Computed values

According to HSEsol, Cu2SiH2S4 (Fmm2) has a calculated bandgap of 2.8 eV.
At the r2SCAN+rVV10 level, Cl5 Co1 K3 (P4/mmm, tetragonal) shows a calculated bandgap of 1.4 eV.
At the HSE06 level, Cs2 O3 Sn1 (Cmcm, orthorhombic) shows a calculated bandgap of 4.2 eV.
At the DD-r2SCANH with spin-orbit coupling level, Cu1 La1 O1 S1 (P4/nmm, tetragonal) shows a calculated bandgap of 3.1 eV. In the lab, Cu1 La1 O1 S1 (P4/nmm) shows a band gap of 3.1 eV.
According to r2SCAN, B3 Co1 Mo4 (I4/mcm, tetragonal) has a calculated bandgap of 0.0 eV.
At the HSE06 level, Lu1 O4 Rb2 Y1 (Pnnm, orthorhombic) shows a calculated bandgap of 5.2 eV.
At the r2SCAN+rVV10 level, S3 Ti1 Tl2 (P21/m, monoclinic) shows a calculated bandgap of 0.5 eV.
According to DD-r2SCANH with spin-orbit coupling, Rb2LiIrF6 (Fm-3m) has a calculated bandgap of 7.3 eV.
At the HSE06 level, Be1 O6 V2 (P43212, tetragonal) shows a calculated bandgap of 4.2 eV.
At the HSE06 level, Ga4SnTe4Se (R3m) shows a calculated bandgap of 0.8 eV.
At the HSE06 level, Rb2Ba(O2)2 (Ibam) shows a calculated bandgap of 4.5 eV.
According to G0W0 with spin-orbit coupling, Hg3Te2Se (P31) has a calculated bandgap of 1.2 eV.